Calculated properties

KCuTe (P63/mmc) by BEEF-vdW -> ΔH_f -0.63 eV per atom
orthorhombic SnBePAs (#24) by r2SCAN meta-GGA -> hole effective mass (harmonic mean over directions) 0.204 m0
delta′-NbN (P63/mmc), at 5 GPa by DFT-LDA -> average volume per atom 10.1 Å^3/atom; vs experimental value: NbN (P63/mmc) at ambient pressure: volume 10.55 Å³/atom (diffraction)
In3AlN3P (P3m1) by DFT (PBEsol) -> average volume per atom 16.2 Å^3/atom
Ba3Fe2S6 (I4/mmm) by PET-OMat-S (machine-learned potential) (remark: not the ground state) -> isotropic shear modulus μ (Hill approximation) 20.25 GPa, modulus of elasticity (Hill average) 52.40 GPa, C11 69.22 GPa, C12 33.93 GPa, C13 22.93 GPa, C33 83.22 GPa
rhombohedral Y4SrBa2O9 (#146) by DFT (PBEsol) -> θ_D from elastic constants 388.1 K
W2Nb5 (R-3m) by r2SCAN meta-GGA -> average volume per atom 17.2 Å^3/atom
orthorhombic Al7Ir (#65) by r2SCAN meta-GGA -> density ρ 5.267 g/cm3, mean nearest-neighbour distance 2.738 angstrom, a-axis lattice constant 5.476 angstrom, unit cell dimension b 7.811 angstrom, c 5.619 angstrom, mean distance d_avg of the 12 nearest atoms from the Ir site 2.759 angstrom
Ba2Sr3Pd (Immm) by r2SCAN meta-GGA -> DOS near E_F (about ±0.2 eV) 0.899 states/eV per atom
monoclinic TiGeN2O (#9) by DFT (PBEsol) -> average volume per atom 15.4 Å^3/atom
trigonal AlBP2 (#156), uniaxial [11-20] strain of -2% by DFT (PBEsol) -> strain-induced change in total energy 3.839 meV per atom, σ (uniaxial, tension positive) -3.953 GPa
orthorhombic Al2GaCuIr2Ti3 (#38) by SevenNet-l3i5 (machine-learned potential) -> isotropic shear modulus μ (Hill approximation) 42.36 GPa, modulus of elasticity (Hill average) 116.6 GPa, Poisson's ratio ν_H in the Hill approximation 0.377, longitudinal wave velocity of the polycrystalline aggregate 4.917 km/s, speed of sound (shear waves, polycrystal) 2.187 km/s, θ_D from elastic constants 298.6 K
Cs2HgClBr3 (Immm) by PET-MAD-S 1.6 (machine-learned potential) -> average volume per atom 39.3 Å^3/atom
PbSb2O6-type SrSb2O6 (P-31m) by r2SCAN meta-GGA -> orientation-averaged phonon thermal conductivity at 300 K 10.58 W/m·K, κ_L (⊥ c, 300 K) 13.36 W/m·K, lattice thermal conductivity in the c direction at 300 K 5.040 W/m·K, mean κ_lat of the monoisotopic crystal at T = 300 K 10.65 W/m·K
rhombohedral ZnCd6S7 (#160) by r2SCAN meta-GGA -> ΔH_f -0.83 eV per atom
rhombohedral CsBrF6 (#166), ε_biax = +2.25% in the (11-20) plane, all other strains zero by DFT (PBEsol) -> calculated band gap 3.96 eV